Fe3Co3Cu4 (P3m1)
functional: DFT (PBEsol)
net moment: 1.1 μB/atom

orthorhombic Mo<sub>2</sub>Co<sub>5</sub>Rh (No. 38), +3% biaxial strain in the (010) plane, other dimensions held
functional: DFT (PBEsol)
net moment: 0.2 μB/atom

rhombohedral MoSbF<sub>6</sub> (No. 148)
functional: r2SCANh
net moment: 0.4 μB/atom

tetragonal Fe<sub>6</sub>Co<sub>3</sub>PdNi<sub>2</sub> (No. 123)
functional: HSE06 hybrid DFT
net moment: 2.2 μB/atom

orthorhombic MnFe<sub>2</sub>Pd<sub>2</sub>Ni<sub>7</sub> (No. 25), +1.5% biaxial strain in the (001) plane
functional: rMS-RPBEl
net moment: 1.3 μB/atom

monoclinic Fe<sub>3</sub>Au<sub>8</sub> (No. 12), spins ferromagnetic
functional: HSE06 hybrid DFT
net moment: 1.0 μB/atom

tetragonal ScMn<sub>2</sub>Al<sub>4</sub> (No. 139), on the lattice of ScMn2Ga4
functional: HISS
net moment: 1.0 μB/atom

tetragonal GdLa<sub>2</sub>O<sub>4</sub>Cl (No. 123)
functional: r2SCAN meta-GGA
net moment: 0.9 μB/atom

orthorhombic IrTl<sub>2</sub>BiO<sub>8</sub> (No. 65)
functional: HSE06 hybrid DFT
net moment: 0.2 μB/atom

H4NiO2Br2 (C2/m)
functional: HSE06 hybrid DFT
net moment: 0.2 μB/atom

monoclinic Mn<sub>6</sub>S<sub>3</sub>SeTe<sub>2</sub> (No. 8), on the lattice of Zn6S3SeTe2
functional: DFT-LDA
remark: doubtful: the cells may differ in a second way, such as a distortion that only some of them made, so their differences needn't come from the stated change
net moment: 2.1 μB/atom

Na3Mn2SbO6 (C2/m)
functional: r2SCAN meta-GGA
net moment: 0.0 μB/atom

orthorhombic Hf<sub>4</sub>Fe<sub>4</sub>Cu<sub>2</sub>Rh<sub>2</sub>AlIn<sub>3</sub> (No. 42)
functional: DFT (PBEsol)
remark: not the ground state
net moment: 0.1 μB/atom

cubic MoPt<sub>3</sub> (No. 221)
functional: AM05
net moment: 0.4 μB/atom

monoclinic SrScFe<sub>4</sub>Ge<sub>4</sub> (No. 12)
functional: DFT-LDA
net moment: 0.4 μB/atom

tetragonal FeIr<sub>6</sub>Cu (No. 123)
functional: LAK
net moment: 0.7 μB/atom

tetragonal EuCuAs (No. 109)
functional: TASK
net moment: 2.3 μB/atom
experiment: EuCuAs (hexagonal BeZrSi-type, P63/mmc): saturation moment per atom = 2.347 μB (single crystal, in a saturating field, 2 K, magnetometry)

monoclinic Ir<sub>3</sub>Co (No. 12), spins parallel
functional: vdW-DF2
remark: doubtful
net moment: 0.4 μB/atom

cubic MnGe (No. 221), on the lattice of MnSi
functional: r2SCAN-L
net moment: 0.4 μB/atom
experiment: unstrained MnGe (cubic B20 (FeSi type), P213): saturation moment per atom = 1 μB (ceramic, high-field magnetisation)

trigonal W<sub>2</sub>V<sub>2</sub>STe<sub>7</sub> (No. 156), +2% biaxial strain in the (0001) plane
functional: HSE06 hybrid DFT
net moment: 0.2 μB/atom

rhombohedral Co<sub>4</sub>PtPd<sub>3</sub> (No. 160)
functional: DFT-LDA
net moment: 1.0 μB/atom

rhombohedral KTlInTiCl<sub>6</sub> (No. 146), -1% biaxial strain in the (11-20) plane
functional: r2SCAN meta-GGA
net moment: 0.1 μB/atom

L10 CoPt, -2.25% biaxial strain in the (001) plane, other dimensions held
functional: OFR2
net moment: 1.1 μB/atom
experiment: unstrained CoPt (P4/mmm): net moment = 1.2 μB/atom

rhombohedral CdIrF<sub>6</sub> (No. 148), on the lattice of HgIrF6
functional: DFT-LDA
remark: doubtful: the smearing may have much effect on the result
net moment: 0.1 μB/atom